We ran DFT (r2SCAN) on NaMgAlF6 in #149 and found that its density is 2.94 g/cm³, its energy above competing phases is 10 meV/atom and its cohesive energy is 4.97 eV/atom.
When WS2 grown at 1100 °C (anion share 0.8) with Ta at a doping level of 10^20.61 cm⁻³ is calculated with r2SCAN (remark: in holes, at the solubility limit), the log10 of the doping limit per cm³ is 20.82.
When the GaAlTeSe(110) surface in #69 is calculated with r2SCAN+D4, the surface energy is 0.25 J/m2.
We ran DFT (LDA) on YRu2P2 in I4/mmm and found that its volume is 15.0 Å³/atom.
Experimentally, Zn4Si2O7(OH)2·H2O (Imm2) has a density of 3.45 g/cm³ (hemimorphite, specific gravity). When hemimorphite (Zn4Si2O7(OH)2·H2O) is calculated with DFT (r2SCAN), the density is 3.48 g/cm³, the energy above competing phases is 14 meV/atom and the cohesive energy is 4.53 eV/atom.
When NiZrS2 in #10 is calculated with DFT (r2SCAN), the volume is 17.0 Å³/atom.
We ran DFT (r2SCAN) on ruthenarsenite (RuAs) and found that its largest atomic moment is 0.32 μB, its magnetisation is 0.00 T, its size of the spin polarisation at Fermi level is 0.0 % and its lead of parallel spins over the best other order is -13 meV per magnetic atom.
When Li2ZnSiO4 in Pmn21 is calculated with DFT (r2SCAN), the density is 3.54 g/cm³, the energy above competing phases is -36 meV/atom and the cohesive energy is 5.08 eV/atom.
When the YSb2O4Cl(001) surface in #123 is calculated with band alignment in G0W0 (on r2SCAN's bands), the ionisation energy by G0W0 is 7.47 eV and the electron affinity by G0W0 at the most stable face is 5.31 eV.
We ran DFT (PBEsol) on 2H-AlN with a thickness of 3 µm and a doping density of 1 × 10¹⁶ cm⁻³ and found that its energy above the binaries is 0.0 meV per atom.
When the KBeP(001) surface in #129 is calculated with r2SCAN+rVV10, the work function is 1.65 eV.
In the lab, K2MoO4 (C2/m) shows a volume of 18.21 Å³/atom (diffraction). We ran DFT (r2SCAN) on K2MoO4 in P21/c and found that its volume is 18.3 Å³/atom.